[GGA-PBE] orthorhombic HgGeSe2(100) surface in Pmn21, 5.9 Å thick film: computed lowest direct bandgap = 0.861 eV
[HSE06@PBE] TlF-I, two-dimensional crystal, 4 layers thick: computed lowest direct bandgap = 3.952 eV
[HSE06@PBE] rhombohedral SiC3 in R3m: computed lowest direct bandgap = 4.196 eV
[LDA] monoclinic Ge2BiSb3Te8 in Pm, two-dimensional crystal, 1 layer thick: computed lowest direct bandgap = 0.527 eV
[HSE03] rhombohedral ordered AlSe0.5S0.5 in R3m: computed lowest direct bandgap = 3.059 eV
[LDA] alpha-GeSe, two-dimensional crystal, 2 layers thick: computed lowest direct bandgap = 0.923 eV; vs lab value: GeSe (Pnma): smallest direct gap = 1.52 eV (nanostructure, 4 layers, diffuse reflectance)
[r2SCAN0] trigonal YAlInN3(11-20) surface in P3m1, 6.5 Å thick film: computed lowest direct bandgap = 1.579 eV
[PBE0@PBE] monoclinic Ir2SbAsS2(001) surface in P21, 11.8 Å thick film: computed lowest direct bandgap = 1.638 eV
[HSE06@PBE] monoclinic Bi3SbTe6 in Pm, two-dimensional crystal, 3 layers thick: computed lowest direct bandgap = 0.643 eV
[HSE06@PBE] SiSn in Amm2 (remark: doubtful: the step to a band edge, which was taken from another method's bands, may not hold here): computed lowest direct bandgap = 0.825 eV
[HSE] Al2NP in P3m1, (11-20) surface, 3.5 Å film: computed lowest direct bandgap = 3.696 eV
[HSE] monoclinic ordered Hf0.5Ti0.5O2(010) surface in Pc, 9.4 Å thick film: computed lowest direct bandgap = 4.611 eV